DFT results

At the r2SCAN level, Al5GaNP2As3 (Cm) shows a formation energy of -0.59 eV/atom.
At the PET-OMat-S (machine-learned potential) level, Co2PtNi9 (P-3m1, No. 164) shows a formation energy of -0.01 eV/atom.
In the lab, LiHg3 (P63/mmc) shows a formation enthalpy of -110 kJ/mol, or -0.29 eV per atom (give or take 0.022, at 291 K). According to r2SCAN, LiHg3 (P63/mmc) has a formation energy of -0.21 eV/atom.
At the PBEsol level, a two-dimensional structure of Al7GaTe2Se2S4 (remark: doubtful: it includes the strain energy of another functional's geometry) shows a formation energy of -0.64 eV/atom.
According to PET-OMAD-S+D3(BJ) (machine-learned potential), a two-dimensional structure of In5GaSe6 (Cm, No. 8) (1L) has a formation energy of -0.33 eV/atom.
At the SevenNet-0 (machine-learned potential) level, L12 TaCo3 shows a formation energy of -0.24 eV/atom.
According to PET-MAD-S 1.6 (machine-learned potential), CdZnPF (P-6m2, No. 187) has a formation energy of -1.06 eV/atom.
According to PET-OMat-S (machine-learned potential), Hf3Nb2C2N3 (Imm2, No. 44) has a formation energy of -1.23 eV/atom.
At the r2SCAN+D3(BJ) level, Zn3CdCl8 (R-3m) shows a formation energy of -1.36 eV/atom.
According to PBE+D3(BJ), tetragonal BaSnF4 has a formation energy of -3.13 eV/atom.
According to RPBE, PdAuSn8 (C222, No. 21) (remark: doubtful: it includes the strain energy of another functional's geometry) has a formation energy of -0.12 eV/atom.
At the MACE-MPA-0 (machine-learned potential) level, Sn4Si4C5Ge3 (Pm, No. 6) shows a formation energy of 0.42 eV/atom.
According to LDA, HfW (Pm-3m) (remark: doubtful: it includes the strain energy of another functional's geometry) has a formation energy of 0.15 eV/atom.
At the LDA level, MoGeSi (I4mm, No. 107) (remark: doubtful: it includes the strain energy of another functional's geometry) shows a formation energy of -0.32 eV/atom.
According to r2SCAN, Si2SnC (P31m) has a formation energy of 0.34 eV/atom.
At the SCAN level, InGaScAlO6 (Cm, No. 8) (remark: doubtful: it includes the strain energy of another functional's geometry) shows a formation energy of -2.68 eV/atom.
At the MACE-MPA-0 (machine-learned potential) level, PdTeSe (P213) shows a formation energy of -0.32 eV/atom.
According to r2SCAN, Sr3P4 (Fdd2, No. 43) has a formation energy of -1.14 eV/atom.
According to LAK, a sheet of CrAsS4 (remark: not the ground state; doubtful: it includes the strain energy of another functional's geometry) has a formation energy of -0.46 eV/atom.
According to LDA, Sc4InAl2N7 (Cm, No. 8) (remark: doubtful: it includes the strain energy of another functional's geometry) has a formation energy of -1.66 eV/atom.
According to PBE, B20 CoGe (P213, No. 198) (remark: doubtful: it includes the strain energy of another functional's geometry) has a formation energy of -0.09 eV/atom.
According to PBEsol, Zr2GeSiO8 (I-4, No. 82) has a formation energy of -2.90 eV/atom.
In the lab, SrO (Fm-3m) shows a formation enthalpy of -592 kJ/mol, or -3.068 eV/atom (298 K, Kubaschewski thermochemical tables). At the PBEsol level, rock-salt SrO (remark: doubtful: it includes the strain energy of another functional's geometry) shows a formation energy of -2.80 eV/atom.
According to PBE, Zr3Cu2Pd2Si2 (Amm2, No. 38) (remark: doubtful: it includes the strain energy of another functional's geometry) has a formation energy of -0.71 eV/atom.